Task: estimate the PET-OMat-S (machine-learned potential) result for ordered SnS0.8Se0.2 in I4/mmm, No. 139.
Answer: V/N 25.6 Å³ per atom

Task: estimate the MACE-MPA-0 (machine-learned potential) result for ordered Mg0.75Zn0.25O in Cmmm, No. 65.
Answer: V/N 9.8 Å³ per atom

Task: estimate the DFT (LDA) result for ordered Sn0.1Si0.4Ge0.5 in I-4m2, No. 119 (uniaxial strain ε = -0.5% along [110]).
Answer: V/N 21.7 Å³ per atom

Q: What does DFT-PBEsol give for AlAs3Ga2 in P3m1, No. 156?
A: The V/N is 22.8 Å³ per atom.

Task: estimate the PET-MAD-S 1.6 (machine-learned potential) result for CTiW in P3m1, No. 156 (at 10 GPa).
Answer: V/N 12.0 Å³ per atom

Q: What does DFT-PBE give for CdMn3Te4 in P-3m1, No. 164 (remark: not the ground state)?
A: The V/N is 24.5 Å³ per atom.

Q: What does MEAM (force field) give for CoNi3Al4 in P4/mmm (at 1.5 GPa)?
A: The V/N is 11.8 Å³ per atom.

Task: estimate the DFT-PBEsol result for Na2Zn2O3 in P21/c (-3.6% biaxial strain in the (100) plane).
Answer: V/N 12.3 Å³ per atom
Experimentally, unstrained Na2Zn2O3 (P21/c) has a volume of 12.91 Å³/atom (diffraction).

Task: estimate the GFN1-xTB (tight binding) result for ordered AlP0.25As0.75 in Pmm2, No. 25.
Answer: V/N 21.5 Å³ per atom

Q: What does DFT-PBEsol give for Ge2SiN4 in Cc?
A: The V/N is 10.7 Å³ per atom.

Task: estimate the DFT-PBE result for BiCuNiSn in Pmm2, No. 25.
Answer: V/N 19.7 Å³ per atom

Q: What does DFT-PBE give for Al3CuNi3Pt in P4mm, No. 99?
A: The V/N is 12.5 Å³ per atom.